Compound & Symmetry & Case & experiment & Functional & Remark & Result \\
\hline
rock-salt CaS & Fm-3m & +1.6% biaxial strain in the (111) plane & - & LDA & - & strain-induced change in total energy 4.210 meV per atom; mean in-plane normal stress in the tension-positive convention 1.899 GPa \\
B2NP & P-4m2 & uniaxial [001] strain of -0.5% & - & PBEsol & - & bulk modulus B 234 GPa \\
Sc4AgRh3 & Im-3m & - & - & PBEsol & - & bulk modulus B 137 GPa \\
half-Heusler LiZnAs & - & 8 GPa & - & PBEsol & - & lowest ω_opt(Γ) (< 0 if imaginary) 217.4 cm-1; mean κ_lat (T = 300 K) 13.60 W/(m·K); isotropic average of the lattice thermal conductivity tensor at 300 K in the absence of isotopic disorder 13.97 W/(m·K) \\
wurtzite ZnS & - & (0001)-plane biaxial strain: +0.75% & - & PET-OMat-S (machine-learned potential) & - & lowest ω_opt(Γ) (< 0 if imaginary) 77.26 cm-1 \\
L12 LaPd3 & Pm-3m & - & - & r2SCAN & doubtful & average band velocity magnitude at EF 7.962 10⁵ m/s \\
rock-salt SrO & Fm-3m & (001)-plane biaxial strain: -2% & - & rigid-ion Morse (force field) & - & strain-induced change in total energy 8.877 meV per atom; mean in-plane normal stress in the tension-positive convention -4.425 GPa \\
BeZnS2 & P3m1 & - & - & PBEsol & - & atomic volume 16.7 Å³ per atom \\
zinc-blende GaP & F-43m & -3% biaxial (111) strain at constant perpendicular cell length & unstrained GaP (F-43m): electronic permittivity 9.1 (300 K), refractive index 3.45 (300 K) & PBE+D4 & - & one-third of the trace of the high-frequency dielectric tensor 10.02; isotropically averaged refractive index n(λ → ∞) 3.166; birefringence (ne − no) 0.066 \\
B1 ZrN & - & - & a = 4.575 Å, density 7.09 g/cm³ (cubic, 298 K) & PBEsol & - & lattice parameter a 4.552 Å; calculated density 7.409 g/cm^3; mean nearest-neighbor separation 2.276 Å; mean nearest-neighbour (NN) distance of zirconium for a coordination number of 6 2.276 Å \\
K2SrC2O6 & R-3m & - & - & MACE-MPA-0 (machine-learned potential) & - & atomic volume 15.7 Å³ per atom \\
AuGaO2 & R-3m & - & - & PBEsol & - & formation energy per atom -1.25 eV per atom \\